HSE06 run on orthorhombic BaPbTi2O6 (Pmm2) finished: minimum optical phonon frequency ω_min at the Γ point (imaginary modes negative) = -66.30 cm-1
TASK run on rhombohedral RbCrSe2 (R-3m), up-up-down-down antiferromagnetic order finished: magnetic moment = 0.00 μ_B/atom
HSE06+D3 run on orthorhombic BrI (Cmcm), -1% (001) biaxial strain finished: computed minimum direct energy gap = 2.518 eV, E_strained − E_unstrained = 0.299 meV per atom, average in-plane stress (tensile positive) = -0.065 GPa
rVV10 run on triclinic C6Al2Cl10N2Te4 (P-1) (remark: without LO-TO splitting) finished: highest-frequency Γ mode without LO–TO splitting = 1471 cm-1
SCAN run on hexagonal Mg2In2O5 (P6_3/mmc) finished: computed band-gap energy = 1.94 eV
r²SCAN run on monoclinic Ba2Ta3O8 (C2/m), fixed Ba2Ru3O8 cell finished: DOS within ~0.4 eV of E_F = 0.272 states/eV per atom
PET-OMat-S (machine-learned potential) run on TiRu6Ge6 (P6/mmm) finished: minimum optical phonon frequency ω_min at the Γ point (imaginary modes negative) = -159.9 cm-1
TASK run on rhombohedral FrCrS2 (R-3m), up-up-down-down antiferromagnetic order finished: maximum local spin moment = 3.278 μB
r²SCAN run on trigonal Ta2Mo2CN3 (P3m1), -0.5% [0001] uniaxial strain finished: DOS within ~0.2 eV of E_F = 0.305 states/eV per atom, E_strained − E_unstrained = 0.608 meV per atom, uniaxial stress (tension positive) = -3.500 GPa
r²SCAN run on cubic Ru3Si (Fm-3m) finished: DOS within ~0.2 eV of E_F = 0.896 states/eV per atom, mean Fermi velocity ⟨v_F⟩ = 2.699 10⁵ m/s, degree of spin polarisation around E_F = 29.88 %, maximum local spin moment = 1.752 μB
rSCAN run on cubic ZnO (Pm-3m) finished: DOS within ~0.2 eV of E_F = 0.044 states/eV per atom
PBEsol run on orthorhombic Ga4Al3P2As5 (Imm2), under 4 GPa pressure finished: volume per atom = 21.0 Å^3/atom
PBEsol+DMFT run on rhombohedral RuCoNi2Si8 (R-3m), under 9 GPa pressure finished: max. long-lived d moment (PM state) = 0.047 μB, maximum instantaneous local moment of a d shell = 1.325 μB, quasiparticle mass enhancement factor m*/m_b = 1.050
r²SCAN run on cubic Zr3InN (Pm-3m), -1% [001] uniaxial strain finished: volumetric mass density = 7.266 g cm⁻³, average nearest-neighbor distance = 2.437 Å, min. N–1NN distance = 2.232 Å, longest center-to-vertex distance in the N coordination polyhedron = 2.270 Å, ⟨ε_⊥⟩ = 0.676 %
r²SCAN run on rhombohedral KInC2O6 (R-3) (remark: doubtful) finished: hole effective mass (harmonic mean over directions) = 3.565 mₑ
AK13 run on orthorhombic Ca2GeAs2 (Cmc2_1) finished: computed band-gap energy = 0.80 eV
RPA@r2SCAN run on orthorhombic Zr2ScNi3 (Immm) finished: E_form = -0.40 eV per atom
AM05 run on Pt3Ti2CuAl6 (Cmmm) (remark: doubtful: it includes the strain energy of another functional's geometry) finished: E_form = -0.68 eV per atom
HSE06 run on tetragonal ordered Hg0.2Mg0.8S (I-4) finished: a = 9.022 Å, lattice parameter c = 5.710 Å, volumetric mass density = 3.274 g cm⁻³, average nearest-neighbor distance = 2.458 Å, min. Hg–1NN distance = 2.567 Å, longest center-to-vertex distance in the Hg coordination polyhedron = 2.567 Å
BEEF-vdW run on SnZrS2Se2 (C2/m) finished: DOS within ~0.2 eV of E_F = 0.178 states/eV per atom
HSE06 run on NaAuS2 (Cmcm) finished: computed minimum direct energy gap = 1.820 eV
HSE06 run on rhombohedral ordered Si0.2Ge0.8 (R-3m), +2% biaxial strain in (11-20), no Poisson relaxation finished: average nearest-neighbor distance = 2.456 Å, min. Si–1NN distance = 2.433 Å, longest center-to-vertex distance in the Si coordination polyhedron = 2.455 Å
rev-vdW-DF2 run on monoclinic Sn3SSe5 (Cm) finished: hole effective mass (harmonic mean over directions) = 0.628 mₑ
LDA run on tetragonal Ag5F4Br (I4/m) finished: computed band-gap energy = 0.00 eV
PET-OMAD-S+D3(BJ) (machine-learned potential) run on orthorhombic RbAuSe (Cmcm), +2% (001) biaxial strain finished: volume per atom = 29.4 Å^3/atom; vs measured: unstrained RbAuSe (Cmcm): volume = 31.76 Å³/atom (diffraction)
HSE06 run on tetragonal Hf2MnFeIr2Al2 (P-4m2) (remark: doubtful: the run may have ended in a false, metastable or unconverged electronic or spin state) finished: DOS within ~0.2 eV of E_F = 0.290 states/eV per atom, degree of spin polarisation around E_F = -99.96 %, maximum local spin moment = 1.490 μB
HSE06 run on trigonal In4NP2Sb (P3m1), P3m1-type order, 40% pairs of dissimilar atoms finished: computed band-gap energy = 0.00 eV
r²SCAN run on tetragonal TiTa3Nb2Ru6 (P4mm) finished: volume per atom = 15.6 Å^3/atom
HSE06 run on tetragonal HfSi5N8 (I-4), +3% (001) biaxial strain finished: a = 6.847 Å, lattice parameter c = 6.313 Å, volumetric mass density = 4.835 g cm⁻³, average nearest-neighbor distance = 1.763 Å, min. N–1NN distance = 1.713 Å, longest center-to-vertex distance in the N coordination polyhedron = 1.834 Å
SevenNet-l3i5+D3(BJ) (machine-learned potential) run on triclinic C6H14N4O4Se2 (P-1) (remark: doubtful: it relaxed to a cell whose proportions differ from the given one's by over 8%) finished: volume per atom = 10.6 Å^3/atom
PBEsol+D3 run on PbFCl-type BaFBr finished: minimum optical phonon frequency ω_min at the Γ point (imaginary modes negative) = 76.05 cm-1
PBEsol run on rhombohedral NaLiGeTeO6 (R3), -2% (0001) biaxial strain finished: volume per atom = 11.4 Å^3/atom